Computed values

With LDA, we obtain for CsKH2F4 (I422) a mass per unit volume of 3.518 g/cm3, a mean nearest-neighbour distance of 1.570 angstrom, a unit-cell parameter a of 5.758 angstrom, a lattice parameter c of 7.117 angstrom, a mean K–neighbor distance (8 nearest neighbors) of 2.847 angstrom and a mean Cs–neighbor distance (8 nearest neighbors) of 2.847 angstrom.
With SevenNet-0 (machine-learned potential), we obtain for a (11-20)-oriented surface of ferroelectric LiNbO3 (10.4 Å film) a specific surface energy of 0.90 J/m^2.
Calculations on MgAl5 (C2/m) with PBEsol yield a minimum interatomic distance of 2.810 angstrom.
With HSE06@PBE, we obtain for Hf2ZrS5Se (Cm) a calculated Eg of 1.57 eV.
Calculations on the point defect P_S (site 4 of 4) in 6R-TaS2 (1 in 16) with rVV10 yield a substitution energy of 1.95 eV.
With HSE06@PBE, we obtain for a (110)-oriented surface of anatase-type ZrO2 (I4_1/amd) (7.1 Å film) an electron affinity (EA) of 1.87 eV. Measurements on ZrO2 (phase not stated) find an electron affinity of 2.5 eV.
Calculations on a (11-20)-oriented surface of CuPt-ordered GaP0.5As0.5 (5.9 Å film) with r²SCAN yield an electron affinity (EA) of 4.90 eV.
With HSE06, we obtain for the (11-20) surface of CdHgZnSe3 (P3m1) (6.3 Å film) a calculated Eg of 2.17 eV.
With AM05, we obtain for the point defect B_Si (site 4 of 6) in GeSi11 (P1) (1 in 33) (remark: doubtful: the k-points may have missed a band edge, or a crossing of bands) a calculated maximum gap around the Fermi energy of 0.395 eV and a calculated HOMO-LUMO gap of 0.000 eV.
With r²SCAN, we obtain for a (100)-oriented surface of PdNiInSb (Pmn2_1) (3.6 Å film) a N(E) within ~0.2 eV of EF of 0.642 states/eV per atom.
With WC, we obtain for CdTeMoO6 (P-421m) a calculated minimum vertical band gap of 3.128 eV. As measured, CdTeMoO6 (P-421m) has a band gap of 3.59 eV (tetragonal).
With r²SCAN, we obtain for a (110)-oriented surface of gray tin (Sn) (9.4 Å film, hydrogen-capped) a calculated Eg of 0.59 eV. As measured, bulk Sn (Fd-3m) has a band gap of 0 eV (at an unstated temperature).
Calculations on a freestanding sheet of BiTaS4 (Cm) (2 layers) with PBE+D3(BJ) (remark: doubtful: the cells may differ in a second way, such as a distortion that only some of them made, so their differences needn't come from the stated change) yield a mean interlayer spacing ⟨d⟩ of 5.935 angstrom.
Calculations on the point defect Se_Sb in Ga3As2Sb (P3m1) (1 in 4) with PBEsol yield a calculated HOMO-LUMO gap of 0.000 eV.
With PBE, we obtain for Sb2Sn2O7 (Fd-3m) a mass per unit volume of 6.531 g/cm3, a mean nearest-neighbour distance of 2.145 angstrom, a unit-cell parameter a of 10.64 angstrom and a mean Sb–neighbor distance (8 nearest neighbors) of 2.509 angstrom.
Calculations on the point defect Va_Ge⁰ in Ge2SnSiO8 (Immm) (36-atom cell) with RPBE (remark: doubtful: the moment doesn't fit the electron count, so bands are partly filled on this k-mesh) yield a total spin moment ms of the cell of 1.592 μ_B and a highest spin magnetic moment among all atomic sites of 0.350 μ_B.
With SCAN, we obtain for a (11-20)-oriented surface of rhombohedral Al4C3 (8.3 Å film) (remark: doubtful: it includes the strain energy of another functional's geometry) a specific surface energy of 2.05 J/m^2.
With PBEsol, we obtain for the point defect Cl_O (6-fold site) in double perovskite Sr2NiWO6 (I4/m) (1 in 18) (remark: doubtful) a total spin moment ms of the cell of 4.998 μ_B and a highest spin magnetic moment among all atomic sites of 1.437 μ_B.
With PBEsol, we obtain for a (110)-oriented surface of Heusler MnCo2Si (7.9 Å film) a N(E) within ~0.2 eV of EF of 0.704 states/eV per atom, a spin polarisation in the vicinity of the Fermi level of 18.02 % and a highest spin magnetic moment among all atomic sites of 3.248 μ_B.
Calculations on InSbTe3 (R3m) with PBE+D3(BJ) (remark: doubtful) yield a N(E) within ~0.2 eV of EF of 0.163 states/eV per atom.
With PBEsol, we obtain for the (100) surface of CoF2 (P42/mnm) (6.9 Å film) a work function of 5.60 eV.
Calculations on the point defect Va_Hf⁰ in monoclinic HfO2 (P2_1/c) (24-atom cell) with WC yield a total spin moment ms of the cell of 4 μ_B and a highest spin magnetic moment among all atomic sites of 0.806 μ_B.
Calculations on Bi2Sb2Se3Te3 (C2/m) with r²SCAN+D3(BJ) yield a mean Sb–neighbor distance (6 nearest neighbors) of 2.996 angstrom and a mean Bi–neighbor distance (6 nearest neighbors) of 3.050 angstrom.
Calculations on the point defect Va_Ga⁰ in GaS (R-3m) (under +2.4% of biaxial strain in the (0001) plane, 52-atom cell, S-rich) with PBE+D3(BJ) yield a formation enthalpy of 1.11 eV.
With HSE06@PBE, we obtain for a freestanding sheet of Mo3Se2S4 (P1) (1 layer) a calculated minimum vertical band gap of 2.212 eV.
With HSE06@PBE, we obtain for a sheet of WMoS2Te2 (Cm) (2 layers) a calculated Eg of 1.62 eV.
With PBEsol, we obtain for a (11-20)-oriented surface of wurtzite HgSe (P6_3mc) (6.5 Å film) a mean nearest-neighbour distance of 2.603 angstrom, a vertical distance between the film's topmost and bottommost nuclei of 4.643 angstrom and a minimum interatomic distance of 2.574 angstrom.
Calculations on a (110) thin film of IrCoAl2 (about 8 Å thick, with Pt for the outermost Al) with PBEsol yield a mean nearest-neighbour distance of 2.495 angstrom, a thickness d from the bottommost to the topmost atom of 6.671 angstrom and a shortest interatomic distance between a substituted site and the remainder of the film of 2.522 angstrom.
With PBE, we obtain for the point defect Va_S⁰ (site 3 of 5) in a sheet of W2MoS5Se (27-atom cell) (remark: doubtful) an electron affinity (EA) of 4.77 eV.
Calculations on TiNbO4 (P2_1/c) with MACE-MPA-0 (machine-learned potential) yield a polycrystalline shear modulus in the Voigt-Reuss-Hill approximation of 72.22 GPa and a Hill-averaged Young's modulus of 192.4 GPa.
Calculations on a freestanding sheet of ordered GaSb0.5As0.5 (P4mm) (3 layers) with PBEsol+D3 yield a N(E) within ~0.2 eV of EF of 0.264 states/eV per atom.
With optB88-vdW, we obtain for the point defect W_Zr in AlZr (P-6m2) (1 in 18) a N(E) within ~0.4 eV of EF of 0.965 states/eV per atom.